[DFT-PBEsol] Ag3Cd (No. 58), (100) in-plane biaxial strain of -1%: lattice constant a = 5.035 Å, lattice constant b = 9.371 Å, lattice constant c = 2.913 Å, density = 10.54 g/cm³, mean distance to the nearest neighbour = 2.875 Å, shortest distance from Ag to its first shell of neighbours = 2.874 Å
[DFT-PBE] ordered In0.5Ga0.25Al0.25Sb (No. 8), (001) in-plane biaxial strain of +3%: lattice constant a = 15.51 Å, lattice constant b = 4.678 Å, lattice constant c = 7.733 Å, density = 4.914 g/cm³, mean distance to the nearest neighbour = 2.767 Å, shortest distance from Al to its first shell of neighbours = 2.707 Å
[DFT-PBE] CaGaGeH (No. 156): lattice constant a = 4.166 Å, lattice constant c = 4.812 Å, density = 4.213 g/cm³; vs measured: a = 4.151, c = 4.8 Å (diffraction)
[PBE+U] RbBaVO3 (No. 64): lattice constant a = 5.998 Å, lattice constant b = 11.85 Å, lattice constant c = 13.16 Å
[DFT-PBE] Pd3Ni4 (No. 166), ferromagnetically ordered: lattice constant a = 2.658 Å, lattice constant c = 44.61 Å, density = 10.11 g/cm³, mean distance to the nearest neighbour = 2.540 Å
[DFT-PBEsol] ScTaV2Re2 (No. 44), at a pressure of 12 GPa: lattice constant a = 4.987 Å, lattice constant b = 5.086 Å, lattice constant c = 7.094 Å, density = 12.92 g/cm³, mean distance to the nearest neighbour = 2.645 Å, shortest distance from Re to its first shell of neighbours = 2.512 Å
[DFT-PBE] Nb2WVO8 (No. 12) (remark: not the ground state): lattice constant a = 9.715 Å, lattice constant b = 5.856 Å, lattice constant c = 4.841 Å, density = 6.615 g/cm³, mean distance to the nearest neighbour = 1.991 Å, β of the conventional cell = 90.41 °
[DFT-PBE] HfMoO5 (Pmn21), -1.2% uniaxial strain along [010]: lattice constant a = 3.858 Å, lattice constant b = 3.922 Å, lattice constant c = 13.31 Å, density = 5.843 g/cm³, mean distance to the nearest neighbour = 1.888 Å, shortest distance from Mo to its first shell of neighbours = 1.732 Å
[DFT-PBEsol] MnPd (C2/m), at 3 GPa: lattice constant a = 4.555 Å, lattice constant b = 2.876 Å, lattice constant c = 4.413 Å, density = 9.733 g/cm³, mean distance to the nearest neighbour = 2.634 Å, shortest distance from Pd to its first shell of neighbours = 2.634 Å
[DFT-PBEsol] Bi3Sb (No. 160): lattice constant a = 4.479 Å, lattice constant c = 23.03 Å, density = 9.321 g/cm³, mean distance to the nearest neighbour = 3.041 Å, shortest distance from Sb to its first shell of neighbours = 3.014 Å, longest distance from Sb to its first shell of neighbours = 3.377 Å
[DFT-PBEsol] ordered YTa0.5Nb0.5O4 (No. 5), (001) in-plane biaxial strain of -2%: lattice constant a = 6.820 Å, lattice constant b = 10.68 Å, lattice constant c = 5.050 Å, density = 6.792 g/cm³, mean distance to the nearest neighbour = 1.959 Å, shortest distance from Y to its first shell of neighbours = 2.258 Å
[DFT-PBEsol] Sc2In2Al3N7 (No. 8), (001) in-plane biaxial strain of -2.25%: lattice constant a = 9.452 Å, lattice constant b = 4.330 Å, lattice constant c = 7.038 Å, density = 5.822 g/cm³, mean distance to the nearest neighbour = 2.034 Å, shortest distance from In to its first shell of neighbours = 2.167 Å
[DFT-r2SCAN] SrAl2ZrO6 (No. 123): lattice constant a = 3.684 Å, lattice constant c = 7.377 Å, density = 5.453 g/cm³, mean distance to the nearest neighbour = 1.979 Å, shortest distance from Al to its first shell of neighbours = 1.818 Å, longest distance from Al to its first shell of neighbours = 1.871 Å
[DFT (LDA)] ordered Hf0.25Ti0.75Si2 (No. 21), (001) in-plane biaxial strain of +2%: lattice constant a = 8.400 Å, lattice constant b = 8.714 Å, lattice constant c = 4.760 Å, density = 5.211 g/cm³, mean distance to the nearest neighbour = 2.553 Å, shortest distance from Si to its first shell of neighbours = 2.523 Å
[DFT-r2SCAN] YFeO3 (No. 194) (remark: not the ground state): lattice constant a = 3.545 Å, lattice constant c = 11.62 Å, density = 5.063 g/cm³, mean distance to the nearest neighbour = 2.014 Å, shortest distance from Y to its first shell of neighbours = 2.272 Å, longest distance from Y to its first shell of neighbours = 2.272 Å; vs measured: a = 3.51, c = 11.759 Å (Rietveld refinement of powder diffraction); YFeO3 (perovskite, Pnma): density 5.667 g/cm³ (from unit-cell volume)
[DFT-PBEsol] ordered Ba0.75Sr0.25SnO3 (No. 25), uniaxial strain ε = -1.2% along [100]: lattice constant a = 5.733 Å, lattice constant b = 8.209 Å, lattice constant c = 5.847 Å, density = 7.038 g/cm³, mean distance to the nearest neighbour = 2.184 Å, shortest distance from Sr to its first shell of neighbours = 2.606 Å